Simulation summary

1. α′-AlH3, neutral H vacancy defect (site 2 of 4), 72-atom simulation cell: r2SCAN calculated largest E_g near the Fermi energy 1.489 eV, calculated electronic gap between occupied and empty levels 1.313 eV; vs observed: undoped AlH3 (R-3c): optical gap = 3.72 eV (powder, UV-vis diffuse reflectance absorption edge)
2. Cd5S2Se3 (I-4m2), neutral Cd interstitial, 30-site supercell, all Δμ = 0 relative to the elemental phases: r²SCAN+SOC (remark: doubtful: it includes the strain energy of another functional's geometry) ΔE_f 2.4 eV
3. CdGe2Hg3Te8 (C2): HSE06 CBM effective mass 0.12 m0
4. Cd3S3SeZn (Cm): optB88-vdW hole effective mass (harmonic mean over directions) 0.306 m0
5. MgCd2HgS4 (Pm): r2SCAN length of lattice vector a 6.725 Å, lattice parameter b 4.141 Å, unit-cell parameter c 7.137 Å
6. MgHgZn2Se4 (magnesium mercury zinc selenide) (I-4): PBEsol bulk modulus B_0 56 GPa
7. Ta4SiSe8 (F-43m), (001) surface, 10.3 Å film: PBEsol γ_surf 0.4 J m⁻²
8. Cu2SeSiTe2 (Cmc21): r2SCAN hole effective mass (harmonic mean over directions) 0.520 m0
9. intermetallic Co2Al5 (P63/mmc), Sn substitutional on Al (next to 6 Al and 6 Co), site fraction 1/20: PBEsol density of states within about 0.4 eV of the Fermi energy 0.300 states/eV per atom
10. intermetallic GdLuNi4Al10 (C2/m): r2SCAN (remark: doubtful: it includes the strain energy of another functional's geometry) alloy formation enthalpy from the Immm parent compounds LuNi2Al5 and GdNi2Al5 0.300 meV atom⁻¹
11. intermetallic La6IrNi (P-1): PBEsol length of lattice vector a 6.796 Å, lattice parameter b 6.793 Å, unit-cell parameter c 7.638 Å, density 6.872 g/cm3, mean nearest-neighbor separation 2.794 Å, mean bond length at the Ni site for 6-fold coordination 2.790 Å
12. L12 Fe3Ga, Ag substitutional on Ga, site fraction 1/8: r2SCAN density of states within about 0.4 eV of the Fermi energy 0.547 states/eV per atom, near-E_F spin polarization -51.62 %, net spin magnetic moment per cell 59.79 Bohr magnetons, maximum atom-resolved spin moment 2.685 Bohr magnetons
13. intermetallic Ta3W5 (110) surface (P4/mmm), 4.5 Å thick film: PBEsol work function φ 4.7 eV
14. RuBiO4 (P21/c): PBEsol density of states within about 0.4 eV of the Fermi energy 0.597 states/eV per atom
15. intermetallic RuRh3, (100)-oriented slab, ≈8 Å thick, Ru → Fe substitution at the outermost Ru sites: PBEsol magnetization M 0.5 μ_B/atom
16. CaLa4MgS3Se3 (P2/m): PET-OMat-S (machine-learned potential) formation enthalpy -1.9 eV per atom
17. LaCuIn2, (001) film, about 11 Å thick (on the ordered crystal's own axes), with Al for the outermost In: r2SCAN work function φ 4.0 eV
18. MnFe2Ni3 (P4/mmm), (101) surface, 9.5 Å film: LDA density of states within about 0.2 eV of the Fermi energy 1.139 states/eV per atom, near-E_F spin polarization -19.66 %, maximum atom-resolved spin moment 3.134 Bohr magnetons
19. intermetallic Au4Cu4Sn (001) surface (I4/m), 8.7 Å thick film: PBEsol mean nearest-neighbor separation 2.575 Å, extent of the slab's atomic coordinates along the surface normal 6.620 Å, shortest interatomic contact 2.473 Å
20. Ge7Si5 (Pm), neutral antisite Ge on the Si sublattice (site 1 of 5), 24-atom simulation cell: HISS calculated largest E_g near the Fermi energy 1.294 eV, calculated electronic gap between occupied and empty levels 1.294 eV
21. AsIn2PS2 (Pm): r2SCAN density of states within about 0.4 eV of the Fermi energy 0.109 states/eV per atom, alloy formation enthalpy from the P21/m parent compounds InAsS and InPS 1.000 meV atom⁻¹
22. ScZrIrAg (F-43m), (110) surface, 4.7 Å film: optB88-vdW (remark: doubtful: it includes the strain energy of another functional's geometry) γ_surf 1.4 J m⁻²
23. CaV2O5 (calcium vanadium oxide) (Pmmn), Cr substitutional on vanadium, site fraction 1/8: r2SCAN (remark: not the ground state) calculated largest E_g near the Fermi energy 0.537 eV, calculated electronic gap between occupied and empty levels 0.240 eV
24. Ta3W (P4/mmm): HSE06 (remark: doubtful) ΔE_mix vs. Im-3m W and Im-3m Ta -23.13 meV atom⁻¹